mBEEF run on rhombohedral SrCoF6 (R-3m) finished: max. atomic spin moment ms = 3.398 μB
HSE run on tetragonal TaVIr2 (I-4m2) finished: C13 = 218.7 GPa, C33 = 442.1 GPa, C44 = 98.66 GPa, Poisson's ratio (Voigt–Reuss–Hill average) = 0.374, longitudinal acoustic velocity (polycrystalline average) = 4.907 km/s, polycrystalline transverse sound velocity = 2.203 km/s
SOGGA run on tetragonal Ti3MoNi2 (P4/mmm) finished: electronic DOS in a window of about ±0.4 eV centered on the Fermi energy = 1.073 states/eV per atom
PET-MAD-S 1.6 (machine-learned potential) run on tetragonal ordered Mg0.5Zn0.5O (P4/mmm) finished: lattice thermal conductivity at 300 K, averaged over x, y and z = 17.45 W/mK, phonon thermal conductivity κph in the plane normal to c at 300 K = 19.04 W/mK, c-axis lattice thermal conductivity at 300 K = 14.28 W/mK, average lattice thermal conductivity of the isotopically pure crystal at 300 K = 17.95 W/mK
r²SCAN run on trigonal Pt2Al3 (P-3m1) finished: volume per atom = 15.9 Å^3/atom
SevenNet-l3i5 (machine-learned potential) run on orthorhombic ScHgGaAl (Pmmm) (remark: without LO-TO splitting) finished: highest-frequency Γ mode without LO–TO splitting = 210 cm^-1
r2SCAN+rVV10 run on rhombohedral graphite (carbon), at a pressure of 4.5 GPa finished: volume per atom = 8.1 Å^3/atom; vs experimental value: C (R-3m) at ambient pressure: volume 8.74 Å³/atom (diffraction)
DD-RSH-CAM run on tetragonal indium orthoarsenate (I4_1/amd) finished: calculated band gap = 5.57 eV